Relaxed structures from a DFT study of Ge on Si's site in Si3N4 (P31c)

They can include metastable forms and reference structures, such as a clean host or a free molecule. Learned potentials proposed many of the starting structures, and made any amorphous part.

A periodic cell (GeN48Si35, charge -4), relaxed in r2SCAN with forces of up to 0.19 eV/Å left:
84
Lattice="3.8763 -6.7139 5.6197 -7.7525 0 5.6197 -3.8763 -6.7139 -5.6197" pbc="T T T"
N -3.736 -6.835 -4.142
Si -5.477 -7.057 -3.884
N -2.633 -8.846 -2.609
N -2.633 -4.562 -2.638
N -6.572 -7.084 -2.455
Si -5.511 -6.01 -1.437
N -1.759 -11.146 -1.275
N -4.975 -9.351 -1.274
N -8.849 -6.505 -1.291
N -1.023 -6.388 -1.293
N -1.166 -2.594 -1.281
Si -3.521 -8.356 -1.183
N -3.882 -6.671 -1.225
Si -2.579 -5.555 -1.216
N -5.777 -4.286 -1.147
Si -7.901 -7.263 -0.054
Si -6.131 -9.585 -0.01
Si -0.264 -7.316 0.001
Si -5.287 -3.222 0.027
Si -2.3 -2.827 0.03
N -6.284 -6.7 0.149
N -2.598 -8.633 0.167
N -2.667 -4.537 0.2
Ge -1.271 -10.225 0.434
N -5.547 -9.005 1.529
N -8.688 -7.084 1.518
N -1.035 -6.988 1.548
N -1.662 -2.256 1.528
Si 0.207 -11.79 1.568
Si -10.232 -7.89 1.597
Si -2.587 -7.805 1.628
Si -5.5 -7.242 1.577
Si -3.562 -4.961 1.626
N -5.022 -4.016 1.567
N -3.886 -6.64 1.654
N -1.324 -12.072 2.465
N -3.93 -11.249 2.529
N -7.737 -4.466 2.513
N 0.002 -4.456 2.465
Si -2.287 -10.595 2.713
Si -4.136 -12.956 2.836
Si -5.208 -10.148 2.819
Si -7.963 -6.168 2.793
Si -0.221 -6.133 2.801
Si -6.179 -3.795 2.821
Si -9.108 -3.433 2.799
Si -1.334 -3.384 2.78
Si 1.576 -3.812 2.855
N -6.526 -11.285 3.044
N -2.755 -8.805 3.009
N -6.313 -6.673 3.006
N 1.401 -6.71 3.022
N -2.62 -4.561 3.02
N -6.563 -2.113 3.021
N -5.046 -9.28 4.327
N -1.028 -6.373 4.34
N -5.547 -4.394 4.334
Si -3.575 -8.387 4.43
Si -5.516 -6.129 4.444
Si -2.56 -5.559 4.442
Si -6.411 -12.287 4.481
N -3.882 -6.671 4.472
Si 2.236 -6.119 4.457
Si -7.437 -1.676 4.465
N -0.024 -8.924 5.329
N -3.836 -2.258 5.303
N -7.685 -8.967 5.376
Si -6.133 -9.641 5.634
Si -0.226 -7.236 5.632
Si -5.184 -3.285 5.612
N -2.666 -8.755 5.846
N -6.353 -6.702 5.83
N 1.407 -6.727 5.833
N -2.659 -4.562 5.842
N -6.465 -2.168 5.795
N -6.24 -11.332 5.862
N -1.095 -6.978 7.121
N -5.501 -9.001 7.15
Si -5.527 -7.275 7.249
N -5.029 -4.077 7.162
Si -2.599 -7.798 7.26
N -3.904 -6.674 7.267
Si -3.559 -4.984 7.279
N -3.879 -6.691 10.04

A periodic cell (GeN48Si35, charge -3, atomic moments summing to 0.5 μB), relaxed in r2SCAN with forces of up to 0.26 eV/Å left:
84
Lattice="3.8763 -6.7139 5.6197 -7.7525 0 5.6197 -3.8763 -6.7139 -5.6197" pbc="T T T"
N -3.74 -6.837 -4.115
Si -5.483 -7.063 -3.89
N -2.627 -8.854 -2.605
N -2.622 -4.56 -2.619
N -6.557 -7.046 -2.454
Si -5.503 -6.025 -1.404
N -1.725 -11.159 -1.309
N -4.982 -9.348 -1.279
N -8.84 -6.446 -1.264
N -1.017 -6.373 -1.289
N -1.165 -2.598 -1.278
Si -3.531 -8.366 -1.194
N -3.871 -6.676 -1.218
Si -2.567 -5.554 -1.195
N -5.775 -4.303 -1.128
Si -6.136 -9.586 -0.012
Si -7.901 -7.255 -0.046
Si -0.237 -7.276 -0.01
Si -5.277 -3.228 0.041
Si -2.3 -2.829 0.033
N -2.633 -8.676 0.183
N -6.277 -6.708 0.156
N -2.663 -4.539 0.21
Ge -1.321 -10.124 0.299
N -5.548 -9.011 1.53
N -8.694 -7.07 1.52
N -1.031 -6.996 1.535
N -1.665 -2.249 1.53
Si 0.239 -11.814 1.647
Si -10.227 -7.897 1.603
Si -2.58 -7.808 1.634
Si -5.497 -7.252 1.584
Si -3.558 -4.969 1.633
N -5.016 -4.028 1.572
N -3.878 -6.655 1.654
N -1.309 -12.022 2.432
N -3.919 -11.238 2.51
N -7.736 -4.463 2.501
N 0.001 -4.459 2.465
Si -4.138 -12.941 2.841
Si -2.295 -10.604 2.773
Si -5.214 -10.154 2.814
Si -7.957 -6.163 2.794
Si -0.225 -6.138 2.8
Si -6.174 -3.799 2.82
Si 1.579 -3.821 2.829
Si -9.1 -3.427 2.802
Si -1.338 -3.387 2.778
N -6.525 -11.29 3.044
N -2.715 -8.829 3.01
N -6.311 -6.677 3.008
N 1.397 -6.717 3.017
N -2.616 -4.57 3.022
N -6.561 -2.116 3.025
N -5.029 -9.318 4.339
N -1.026 -6.38 4.339
N -5.539 -4.396 4.33
Si -3.561 -8.404 4.437
Si -5.503 -6.128 4.438
Si 2.227 -6.139 4.444
Si -2.556 -5.567 4.444
Si -6.447 -12.29 4.479
N -3.873 -6.69 4.463
Si -7.437 -1.688 4.467
N -7.688 -8.923 5.305
N -0.022 -8.927 5.331
N -3.838 -2.248 5.298
Si -6.16 -9.617 5.626
Si -0.228 -7.239 5.634
Si -5.181 -3.282 5.603
N -6.336 -6.694 5.83
N 1.406 -6.721 5.833
N -2.658 -4.564 5.84
N -6.464 -2.165 5.799
N -6.421 -11.308 5.873
N -2.658 -8.764 5.854
N -5.523 -9.006 7.145
N -1.088 -6.979 7.131
N -5.025 -4.08 7.148
Si -5.522 -7.275 7.248
Si -2.593 -7.8 7.266
N -3.901 -6.679 7.269
Si -3.559 -4.988 7.273
N -3.888 -6.707 10.047

A periodic cell (GeN96Si71, charge -4), relaxed in r2SCAN:
168
Lattice="0 13.4278 0 11.6288 6.7139 0 -3.8763 6.7139 -11.2395" pbc="T T T"
Si -2.257 10.463 -11.229
Si 3.671 12.886 -11.224
Si 1.618 17.234 -11.234
Si 7.497 19.498 -11.223
Si 2.532 23.59 -11.236
Si 5.474 24.014 -11.201
N -2.571 17.945 -11.069
N 5.13 18.189 -11.062
N -2.337 8.771 -11.01
N 1.228 11.293 -11.027
N -2.477 13.407 -11.019
N 5.301 13.394 -11.022
N 1.224 15.548 -11.015
N 1.448 20.096 -11.049
N 5.088 22.301 -11.03
Ge 6.483 16.597 -10.796
N 7.888 13.261 -9.752
N 2.72 9.351 -9.702
N -1.63 11.111 -9.712
N 2.784 13.121 -9.739
Si 7.954 15.021 -9.675
N -1.15 16.016 -9.718
N 2.19 17.814 -9.69
N -0.945 19.738 -9.718
N 6.717 19.828 -9.681
N 6.094 24.576 -9.703
Si 1.288 12.292 -9.613
Si -1.648 12.834 -9.607
N -0.019 13.42 -9.593
Si 0.325 15.113 -9.59
Si -2.487 18.925 -9.636
Si 5.164 19.008 -9.598
Si 2.261 19.556 -9.603
N 3.862 20.181 -9.582
Si 4.198 21.859 -9.602
Si 6.145 13.067 -9.489
N 6.432 14.754 -8.762
N 0.012 8.929 -8.743
N 3.825 15.581 -8.716
N 7.752 22.369 -8.742
Si -0.219 7.238 -8.451
Si -1.365 9.95 -8.46
Si 5.47 16.235 -8.521
Si 6.402 23.445 -8.458
Si 1.567 9.6 -8.433
Si 3.608 13.88 -8.399
Si -2.3 16.285 -8.432
Si 2.548 16.667 -8.411
Si 7.518 20.688 -8.43
N -2.639 8.822 -8.267
N 1.196 11.283 -8.218
N -2.466 13.437 -8.211
N 1.207 15.551 -8.19
N -2.615 17.963 -8.209
N 4.975 18.019 -8.216
N 1.43 20.157 -8.215
N 5.127 22.264 -8.212
N 5.038 13.031 -8.064
Si 6.102 14.103 -7.052
N -1.036 7.015 -6.917
N 2.179 9.031 -6.896
N -1.175 10.788 -6.912
N 6.628 10.768 -6.893
N 2.759 13.694 -6.88
N -1.693 15.719 -6.887
N 2.694 17.514 -6.876
N 6.722 20.457 -6.884
Si 2.243 7.296 -6.791
Si 0.295 11.71 -6.796
Si 8.072 11.735 -6.817
N -0.03 13.409 -6.783
N 7.745 13.411 -6.816
Si -1.651 13.987 -6.785
Si 1.278 14.544 -6.777
Si 9.034 14.548 -6.849
N 5.843 15.827 -6.758
Si 4.172 18.439 -6.788
N 3.863 20.16 -6.755
Si 5.187 21.273 -6.789
N 3.878 11.176 -5.917
N -0.014 17.9 -5.926
N 7.726 17.903 -5.904
Si 3.702 12.887 -5.67
Si -0.238 6.165 -5.632
Si 2.527 10.161 -5.624
Si 5.463 10.55 -5.632
Si -1.363 16.858 -5.61
Si 6.335 16.885 -5.584
Si 1.554 17.241 -5.616
Si 9.303 17.238 -5.637
Si 7.513 19.587 -5.608
N 5.324 13.427 -5.462
N 1.411 6.691 -5.407
N 5.086 8.856 -5.398
N 1.229 11.297 -5.409
N 9.001 11.315 -5.419
N 1.174 15.56 -5.393
N 8.954 15.553 -5.43
N 5.103 18.095 -5.373
N 9.162 20.107 -5.396
N -1.167 2.622 -4.071
N -1.031 6.412 -4.095
N 2.71 9.328 -4.096
N 6.073 11.127 -4.097
Si 6.123 12.882 -4.054
N 2.864 13.113 -4.121
N 2.178 17.824 -4.089
N 9.945 17.811 -4.104
N 6.722 19.859 -4.071
Si 2.236 6.132 -3.981
Si 4.191 8.43 -3.975
Si 1.331 12.304 -3.993
Si 9.058 12.307 -3.997
N -0.001 13.416 -3.989
N 7.76 13.44 -4.004
Si 0.3 15.123 -3.957
Si 8.068 15.136 -3.997
N 6.614 16.087 -4.042
Si 5.189 19.052 -3.959
Si 9.996 19.546 -3.974
N 3.861 6.733 -3.95
N 0.004 8.941 -3.116
N 7.756 8.956 -3.144
N 3.883 15.668 -3.117
Si -0.232 7.251 -2.798
Si 7.556 7.275 -2.801
Si 1.573 9.595 -2.816
Si 9.329 9.614 -2.756
Si 6.42 10.003 -2.818
Si 3.674 13.96 -2.845
Si 5.452 16.327 -2.796
Si 2.524 16.697 -2.806
Si 10.284 16.703 -2.808
N 1.412 6.72 -2.596
N 5.127 8.84 -2.591
N 1.211 11.281 -2.611
N 8.946 11.303 -2.621
N 5.321 13.46 -2.63
N 1.268 15.518 -2.598
N 9.015 15.538 -2.606
N 5.092 18.019 -2.587
N 9.18 20.129 -2.59
N 2.722 4.124 -1.305
N 6.731 7.019 -1.281
N 2.216 8.992 -1.308
N 9.887 8.99 -1.275
N 6.617 10.808 -1.282
N 2.879 13.638 -1.334
N 10.605 13.721 -1.269
N 6.049 15.749 -1.263
N 10.479 17.53 -1.282
Si 4.186 5.012 -1.172
N 3.881 6.714 -1.159
Si 2.234 7.261 -1.162
Si 10.019 7.3 -1.151
Si 5.204 7.834 -1.169
Si 0.335 11.728 -1.162
Si 8.1 11.754 -1.168
N 0.034 13.427 -1.203
N 7.748 13.464 -1.218
Si 6.13 14.01 -1.197
Si 9.077 14.556 -1.167
Si 1.386 14.534 -1.149
N 3.921 11.143 -0.341
N 7.753 17.909 -0.312
N 0.065 4.422 -0.245
Si 2.574 10.102 -0.03
Si 3.691 12.832 -0.033

A periodic cell (GeN96Si71, charge -3, atomic moments summing to 0.5 μB), relaxed in r2SCAN:
168
Lattice="0 13.4278 0 11.6288 6.7139 0 -3.8763 6.7139 -11.2395" pbc="T T T"
Si -2.292 10.502 -11.234
Si 3.664 12.892 -11.227
Si 1.608 17.243 -11.238
Si 7.518 19.554 -11.238
Si 2.532 23.593 -11.234
Si 5.469 24.017 -11.202
N -2.579 17.959 -11.065
N -2.524 8.806 -10.996
N 1.228 11.297 -11.022
N -2.466 13.432 -11.016
N 5.294 13.413 -11.027
N 1.217 15.556 -11.019
N 5.105 18.147 -11.048
N 1.445 20.104 -11.042
N 5.085 22.306 -11.025
Ge 6.438 16.703 -10.928
N 2.719 9.349 -9.701
N -1.661 11.118 -9.712
N 2.789 13.128 -9.734
N 7.881 13.28 -9.731
N -1.152 16.027 -9.72
N 2.19 17.819 -9.695
N -0.96 19.763 -9.714
N 6.72 19.831 -9.695
N 6.088 24.592 -9.705
Si 1.291 12.297 -9.609
Si -1.646 12.847 -9.604
N -0.017 13.424 -9.593
Si 7.98 15.021 -9.603
Si 0.32 15.119 -9.593
Si -2.491 18.931 -9.631
Si 5.172 19.014 -9.594
Si 2.258 19.559 -9.601
N 3.869 20.172 -9.584
Si 4.196 21.861 -9.6
Si 6.139 13.073 -9.503
N 0.008 8.94 -8.751
N 6.442 14.817 -8.797
N 3.83 15.596 -8.724
N 7.747 22.378 -8.749
Si -1.359 9.968 -8.452
Si 5.454 16.23 -8.457
Si 6.398 23.455 -8.46
Si -0.218 7.249 -8.446
Si 1.568 9.605 -8.433
Si 3.608 13.891 -8.399
Si -2.304 16.292 -8.437
Si 2.537 16.673 -8.416
Si 7.516 20.697 -8.434
N -2.628 8.832 -8.245
N 1.192 11.288 -8.216
N -2.469 13.447 -8.213
N 1.209 15.553 -8.193
N -2.621 17.971 -8.208
N 5.02 18.005 -8.215
N 1.43 20.164 -8.215
N 5.126 22.269 -8.214
N 5.06 13.072 -8.072
Si 6.107 14.093 -7.02
N -1.03 7.024 -6.911
N 2.179 9.034 -6.897
N -1.175 10.799 -6.909
N 6.622 10.78 -6.895
N 2.768 13.707 -6.877
N -1.694 15.727 -6.895
N 2.703 17.518 -6.884
N 6.719 20.457 -6.891
Si 2.246 7.299 -6.791
Si 0.297 11.72 -6.791
Si 8.069 11.738 -6.815
N -0.03 13.418 -6.783
N 7.748 13.421 -6.817
Si -1.652 13.996 -6.787
Si 1.281 14.55 -6.776
Si 9.046 14.552 -6.827
Si 4.182 18.439 -6.788
N 3.87 20.157 -6.769
Si 5.189 21.278 -6.791
N 5.84 15.814 -6.738
N 3.875 11.186 -5.92
N -0.007 17.907 -5.933
N 7.723 17.901 -5.906
Si 3.697 12.894 -5.657
Si -0.232 6.169 -5.63
Si 2.525 10.166 -5.625
Si 5.459 10.556 -5.633
Si -1.359 16.868 -5.624
Si 6.337 16.886 -5.569
Si 1.561 17.249 -5.617
Si 9.302 17.244 -5.634
Si 7.51 19.589 -5.613
N 5.326 13.426 -5.456
N 1.416 6.695 -5.407
N 5.083 8.861 -5.402
N 1.231 11.306 -5.407
N 9.002 11.323 -5.42
N 1.183 15.568 -5.394
N 8.953 15.559 -5.42
N 5.102 18.092 -5.372
N 9.159 20.11 -5.402
N -1.168 2.627 -4.09
N -1.03 6.416 -4.095
N 2.709 9.336 -4.097
N 6.069 11.129 -4.096
N 2.861 13.121 -4.108
N 2.178 17.829 -4.085
N 9.944 17.817 -4.104
N 6.715 19.86 -4.078
Si 2.236 6.138 -3.98
N 3.86 6.737 -3.955
Si 4.188 8.434 -3.979
Si 1.327 12.312 -3.99
Si 9.06 12.313 -3.996
Si 6.119 12.882 -4.042
N -0.005 13.425 -3.987
N 7.757 13.442 -3.995
Si 0.299 15.131 -3.964
Si 8.064 15.139 -3.989
N 6.61 16.088 -4.035
Si 5.183 19.054 -3.958
Si 9.993 19.55 -3.982
N 0.002 8.951 -3.121
N 7.751 8.958 -3.146
N 3.879 15.673 -3.119
Si -0.231 7.263 -2.804
Si 7.544 7.276 -2.807
Si 1.572 9.604 -2.819
Si 9.326 9.614 -2.789
Si 6.412 10.003 -2.821
Si 3.665 13.973 -2.831
Si 5.448 16.331 -2.791
Si 2.521 16.7 -2.806
Si 10.28 16.707 -2.809
N 1.412 6.728 -2.594
N 5.123 8.841 -2.593
N 1.21 11.289 -2.607
N 8.95 11.304 -2.618
N 5.312 13.463 -2.619
N 1.255 15.529 -2.594
N 9.009 15.545 -2.603
N 5.084 18.022 -2.584
N 9.167 20.129 -2.599
N 2.723 4.1 -1.286
N 6.726 7.024 -1.282
N 2.216 9.006 -1.31
N 9.913 8.987 -1.315
N 6.611 10.812 -1.285
N 2.867 13.695 -1.302
N 10.602 13.744 -1.272
N 6.05 15.751 -1.261
N 10.473 17.53 -1.282
Si 4.184 5.011 -1.165
N 3.878 6.714 -1.16
Si 2.24 7.277 -1.168
Si 10.002 7.289 -1.172
Si 5.199 7.837 -1.171
Si 0.327 11.724 -1.164
Si 8.087 11.752 -1.179
N 0.015 13.421 -1.199
N 7.751 13.46 -1.201
Si 6.128 14.014 -1.19
Si 1.341 14.541 -1.151
Si 9.073 14.569 -1.165
N 0.058 4.483 -0.322
N 3.913 11.162 -0.34
N 7.751 17.916 -0.31
Si 2.569 10.115 -0.03
Si 3.684 12.849 -0.024

A periodic cell (GeN48Si35, charge -4), relaxed in HSE06:
84
Lattice="3.8763 -6.7139 5.6197 -7.7525 0 5.6197 -3.8763 -6.7139 -5.6197" pbc="T T T"
N -3.736 -6.837 -4.144
Si -5.475 -7.047 -3.879
N -2.639 -8.851 -2.614
N -2.63 -4.568 -2.644
N -6.569 -7.08 -2.456
Si -5.514 -6.003 -1.446
N -1.748 -11.14 -1.27
N -4.978 -9.343 -1.276
N -8.85 -6.507 -1.29
N -1.029 -6.397 -1.294
N -1.166 -2.593 -1.28
Si -3.522 -8.351 -1.187
N -3.888 -6.666 -1.231
Si -2.58 -5.555 -1.219
N -5.768 -4.281 -1.156
Si -7.898 -7.266 -0.055
Si -6.129 -9.579 -0.008
Si -0.272 -7.322 0.002
Si -5.282 -3.222 0.027
Si -2.299 -2.823 0.034
N -6.282 -6.704 0.145
N -2.598 -8.631 0.161
N -2.671 -4.533 0.194
Ge -1.275 -10.226 0.429
N -5.541 -9.005 1.531
N -8.687 -7.082 1.514
N -1.037 -6.986 1.549
N -1.659 -2.251 1.528
Si 0.205 -11.791 1.565
Si -10.23 -7.893 1.594
Si -2.59 -7.807 1.623
Si -5.501 -7.241 1.574
Si -3.559 -4.959 1.624
N -5.02 -4.017 1.57
N -3.886 -6.638 1.653
N -1.322 -12.065 2.462
N -3.922 -11.249 2.539
N -7.74 -4.468 2.518
N 0.003 -4.455 2.474
Si -2.284 -10.591 2.705
Si -4.133 -12.956 2.842
Si -5.199 -10.147 2.822
Si -7.969 -6.168 2.794
Si -0.224 -6.132 2.805
Si -6.181 -3.803 2.822
Si -9.107 -3.435 2.801
Si -1.33 -3.379 2.779
Si 1.578 -3.817 2.857
N -6.514 -11.289 3.042
N -2.761 -8.806 3.004
N -6.317 -6.67 3.003
N 1.403 -6.7 3.026
N -2.612 -4.563 3.017
N -6.57 -2.12 3.018
N -5.05 -9.279 4.331
N -1.031 -6.377 4.343
N -5.546 -4.4 4.335
Si -3.576 -8.387 4.427
Si -5.52 -6.135 4.445
Si -2.561 -5.558 4.441
Si -6.41 -12.285 4.484
N -3.883 -6.67 4.473
Si 2.238 -6.116 4.462
Si -7.437 -1.677 4.463
N -0.022 -8.922 5.334
N -3.836 -2.26 5.307
N -7.699 -8.976 5.395
Si -6.14 -9.644 5.639
Si -0.228 -7.237 5.636
Si -5.179 -3.29 5.612
N -2.661 -8.753 5.842
N -6.359 -6.715 5.829
N 1.407 -6.728 5.838
N -2.662 -4.556 5.839
N -6.458 -2.168 5.79
N -6.237 -11.333 5.862
N -1.095 -6.979 7.127
N -5.505 -9 7.154
N -5.03 -4.084 7.161
Si -2.601 -7.799 7.26
Si -5.531 -7.273 7.251
N -3.906 -6.674 7.269
Si -3.555 -4.984 7.279
N -3.878 -6.691 10.043

A periodic cell (GeN48Si35, charge -3, net moment 1 μB), relaxed in HSE06:
84
Lattice="3.8763 -6.7139 5.6197 -7.7525 0 5.6197 -3.8763 -6.7139 -5.6197" pbc="T T T"
N -3.74 -6.838 -4.116
Si -5.483 -7.053 -3.887
N -2.632 -8.859 -2.61
N -2.617 -4.566 -2.624
N -6.555 -7.042 -2.456
Si -5.505 -6.022 -1.411
N -1.718 -11.149 -1.303
N -4.985 -9.341 -1.281
N -8.843 -6.45 -1.264
N -1.021 -6.381 -1.291
N -1.166 -2.598 -1.277
Si -3.533 -8.362 -1.199
N -3.874 -6.672 -1.222
Si -2.567 -5.553 -1.197
N -5.766 -4.301 -1.137
Si -6.135 -9.579 -0.01
Si -7.9 -7.258 -0.046
Si -0.241 -7.281 -0.01
Si -5.272 -3.23 0.041
Si -2.3 -2.824 0.037
N -2.627 -8.681 0.175
N -6.276 -6.711 0.151
N -2.668 -4.535 0.205
Ge -1.323 -10.122 0.298
N -5.542 -9.01 1.533
N -8.694 -7.069 1.517
N -1.032 -6.997 1.535
N -1.664 -2.245 1.532
Si 0.237 -11.814 1.643
Si -10.226 -7.899 1.599
Si -2.58 -7.813 1.63
Si -5.498 -7.25 1.582
Si -3.555 -4.969 1.632
N -5.015 -4.029 1.574
N -3.877 -6.657 1.65
N -1.306 -12.018 2.428
N -3.909 -11.238 2.521
N -7.738 -4.465 2.507
N 0 -4.46 2.471
Si -4.137 -12.94 2.846
Si -2.288 -10.602 2.766
Si -5.205 -10.154 2.816
Si -7.962 -6.163 2.794
Si -0.23 -6.137 2.802
Si -6.176 -3.805 2.821
Si 1.578 -3.827 2.829
Si -9.098 -3.428 2.804
Si -1.334 -3.383 2.777
N -6.515 -11.293 3.042
N -2.722 -8.832 3.007
N -6.312 -6.671 3.005
N 1.397 -6.706 3.02
N -2.609 -4.572 3.019
N -6.568 -2.122 3.022
N -5.032 -9.315 4.341
N -1.03 -6.386 4.341
N -5.54 -4.4 4.331
Si -3.563 -8.403 4.435
Si -5.505 -6.132 4.439
Si 2.228 -6.131 4.449
Si -2.556 -5.565 4.443
Si -6.446 -12.288 4.481
N -3.873 -6.688 4.463
Si -7.439 -1.687 4.465
N -7.7 -8.931 5.317
N -0.021 -8.927 5.337
N -3.838 -2.249 5.302
Si -6.165 -9.615 5.629
Si -0.23 -7.241 5.638
Si -5.176 -3.287 5.604
N -2.653 -8.763 5.85
N -6.341 -6.703 5.83
N 1.405 -6.721 5.837
N -2.662 -4.558 5.837
N -6.458 -2.165 5.793
N -6.422 -11.305 5.873
N -5.527 -9.005 7.149
N -1.089 -6.98 7.136
N -5.028 -4.086 7.147
Si -2.595 -7.802 7.265
Si -5.525 -7.273 7.251
N -3.902 -6.679 7.27
Si -3.556 -4.987 7.273
N -3.889 -6.705 10.049

A periodic cell (GeN48Si35, charge -3, net moment 1 μB), relaxed in DD-RSH-CAM:
84
Lattice="3.8763 -6.7139 5.6197 -7.7525 0 5.6197 -3.8763 -6.7139 -5.6197" pbc="T T T"
N -3.742 -6.838 -4.113
Si -5.482 -7.047 -3.89
N -2.644 -8.864 -2.617
N -2.605 -4.578 -2.628
N -6.551 -7.025 -2.461
Si -5.499 -6.017 -1.413
N -1.716 -11.148 -1.311
N -4.99 -9.34 -1.28
N -8.841 -6.452 -1.261
N -1.019 -6.383 -1.286
N -1.166 -2.598 -1.274
Si -3.537 -8.361 -1.203
N -3.872 -6.673 -1.226
Si -2.565 -5.556 -1.197
N -5.753 -4.296 -1.138
Si -6.138 -9.579 -0.008
Si -7.902 -7.258 -0.039
Si -0.236 -7.279 -0.005
Si -5.269 -3.228 0.043
Si -2.301 -2.826 0.041
N -6.276 -6.721 0.149
N -2.622 -8.672 0.165
N -2.678 -4.534 0.201
Ge -1.327 -10.113 0.282
N -5.543 -9.012 1.534
N -8.697 -7.065 1.522
N -1.032 -6.998 1.536
N -1.666 -2.25 1.535
Si 0.237 -11.82 1.648
Si -10.229 -7.898 1.598
Si -2.582 -7.816 1.627
Si -5.497 -7.251 1.581
N -3.876 -6.659 1.646
Si -3.558 -4.972 1.63
N -5.018 -4.031 1.574
N -1.301 -12.014 2.431
N -3.908 -11.239 2.54
N -7.737 -4.464 2.522
N -0.003 -4.463 2.484
Si -2.288 -10.606 2.768
Si -5.204 -10.156 2.82
Si -7.961 -6.16 2.799
Si -0.231 -6.139 2.805
Si -6.177 -3.805 2.822
Si 1.574 -3.829 2.825
Si -9.096 -3.43 2.809
Si -1.336 -3.386 2.781
Si -4.139 -12.939 2.851
N -6.508 -11.303 3.034
N -2.735 -8.835 3.002
N -6.31 -6.661 3
N 1.4 -6.697 3.014
N -2.605 -4.581 3.013
N -6.577 -2.124 3.016
N -5.035 -9.316 4.345
N -1.029 -6.387 4.344
N -5.54 -4.396 4.333
Si -3.565 -8.402 4.432
Si -5.503 -6.13 4.437
Si 2.23 -6.129 4.445
Si -2.557 -5.567 4.441
Si -6.445 -12.291 4.478
N -3.874 -6.688 4.459
Si -7.439 -1.686 4.462
N -7.698 -8.928 5.331
N -3.838 -2.247 5.315
N -0.019 -8.924 5.353
Si -6.166 -9.617 5.633
Si -0.228 -7.241 5.643
Si -5.176 -3.283 5.605
N -2.647 -8.757 5.843
N -6.334 -6.711 5.825
N 1.407 -6.722 5.831
N -2.672 -4.556 5.83
N -6.452 -2.156 5.788
N -6.433 -11.305 5.865
N -1.087 -6.981 7.141
N -5.029 -4.087 7.145
N -5.529 -9.007 7.153
Si -5.522 -7.275 7.25
Si -2.594 -7.802 7.261
N -3.901 -6.681 7.266
Si -3.557 -4.989 7.269
N -3.889 -6.705 10.047

A periodic cell (GeN48Si35, charge -4), relaxed in DD-RSH-CAM:
84
Lattice="3.8763 -6.7139 5.6197 -7.7525 0 5.6197 -3.8763 -6.7139 -5.6197" pbc="T T T"
N -3.739 -6.835 -4.14
Si -5.477 -7.038 -3.882
N -2.65 -8.857 -2.62
N -2.618 -4.579 -2.646
N -6.566 -7.064 -2.461
Si -5.507 -5.999 -1.45
N -1.742 -11.141 -1.278
N -4.984 -9.341 -1.275
N -8.847 -6.506 -1.286
N -1.026 -6.399 -1.29
N -1.166 -2.594 -1.276
Si -3.526 -8.35 -1.19
N -3.885 -6.667 -1.235
Si -2.578 -5.558 -1.219
N -5.753 -4.276 -1.158
Si -6.134 -9.578 -0.005
Si -7.9 -7.265 -0.047
Si -0.266 -7.32 0.006
Si -5.278 -3.22 0.029
Si -2.3 -2.824 0.039
N -6.282 -6.713 0.143
N -2.596 -8.625 0.154
N -2.681 -4.532 0.19
Ge -1.276 -10.219 0.415
N -5.542 -9.007 1.533
N -8.692 -7.076 1.519
N -1.662 -2.256 1.533
Si 0.202 -11.793 1.568
Si -10.235 -7.89 1.594
Si -2.591 -7.809 1.62
Si -5.5 -7.242 1.573
N -1.037 -6.987 1.55
N -3.886 -6.641 1.648
Si -3.562 -4.963 1.622
N -5.023 -4.018 1.57
N -1.318 -12.061 2.465
N -7.739 -4.467 2.532
N 0 -4.458 2.488
N -3.921 -11.25 2.555
Si -2.286 -10.595 2.706
Si -4.136 -12.954 2.847
Si -5.198 -10.15 2.825
Si -7.968 -6.165 2.799
Si -0.225 -6.134 2.808
Si -6.182 -3.803 2.823
Si -9.106 -3.438 2.806
Si -1.331 -3.382 2.783
Si 1.574 -3.82 2.854
N -6.507 -11.299 3.032
N -2.773 -8.808 3
N -6.315 -6.66 2.999
N 1.406 -6.692 3.019
N -2.608 -4.573 3.011
N -6.579 -2.122 3.012
N -5.051 -9.281 4.334
N -1.03 -6.38 4.346
N -5.547 -4.396 4.337
Si -3.578 -8.386 4.424
Si -5.518 -6.132 4.442
Si -2.561 -5.561 4.439
Si -6.409 -12.288 4.479
N -3.884 -6.671 4.468
Si 2.24 -6.115 4.458
Si -7.438 -1.676 4.461
N -0.02 -8.92 5.35
N -3.837 -2.256 5.32
N -7.697 -8.973 5.409
Si -6.141 -9.644 5.642
Si -0.226 -7.237 5.642
Si -5.179 -3.285 5.613
N -6.249 -11.331 5.85
N -2.654 -8.748 5.835
N -6.352 -6.723 5.824
N 1.409 -6.728 5.832
N -2.672 -4.554 5.831
N -6.452 -2.158 5.786
N -1.094 -6.981 7.132
N -5.506 -9.004 7.158
Si -5.528 -7.276 7.249
N -5.031 -4.085 7.159
Si -2.6 -7.8 7.256
N -3.905 -6.676 7.264
Si -3.556 -4.986 7.274
N -3.878 -6.693 10.041
